Calculated properties

compound, space group, case, method, remark, result, experimental value
tetragonal Si3As4, "I-42m, #121", -, HSE06, -, calculated E_g^dir 1.12 eV; calculated E_gap with SO coupling 0.55 eV, -
orthorhombic ordered CdTe0.25Se0.75, "Pmm2, #25", -, HSE06+D3, -, calculated bandgap energy 1.4 eV, -
kagome Fe3Sn2, -, -, r²SCAN, -, site magnetic moment (max.) 2.64 Bohr magnetons; saturation magnetization 1.04 T; abs((N_↑ − N_↓)/(N_↑ + N_↓)) at E_F 23 %; E(lowest non-FM order) − E(FM) 10 meV per magnetic atom, "ordered moment 2.02 μB (rhombohedral, for Fe, 4.2 K), net moment 1.18 μB/atom (roughly, at 5 K)"
MgCrO4, Cmcm, (011) surface, r²SCAN, -, E_ads(H) on an anion -0.60 eV, -
CdSeO3, Pnma, -, r²SCAN+rVV10, -, shear modulus 34 GPa; E 89 GPa, -
rhombohedral Ba16Zr3Ti12IrO48, "R3m, #160", -, r²SCAN, the magnetic order is undecided, total magnetic moment per atom 0.0 μ_B/atom, -
InAl3As4, P-43m, -, HSE06, -, "p-type Fermi surface complexity factor calculated with the HSE06 hybrid functional 2.1; HSE06 hole effective mass along the lightest direction 0.60 m_0; HSE06 hole effective mass along the heaviest direction 0.60 m_0; minimum vertical separation between the two highest valence bands near the VBM (HSE06) 0.00 eV; assured HSE06 complexity factor for holes 2.1; assured m*_DOS,h (HSE06) 0.99 m_0", -
tetragonal CuZn2AlS4, "I-42m, #121", -, r²SCAN, -, mean atomic volume 19 Å³ per atom, -
triclinic N2S4O2, "P-1, #2", -, r²SCAN+rVV10, -, density 2.16 g cm⁻³; formation energy with respect to competing phases 298 meV atom⁻¹; cohesive energy 3.56 eV/atom, -
Ta2GaC MAX phase, "P63/mmc, #194", -, r²SCAN, -, shear modulus 121 GPa; E 306 GPa, -
trigonal WNiP8, "P-31c, #163", -, r²SCAN, -, density 5.53 g cm⁻³; formation energy with respect to competing phases 15 meV atom⁻¹; cohesive energy 4.24 eV/atom; electronic DOS g(E_F) 0.17 per eV per atom, -
ZnPbBiAs, R3m, -, r²SCAN+rVV10, -, calculated bandgap energy 0.0 eV, -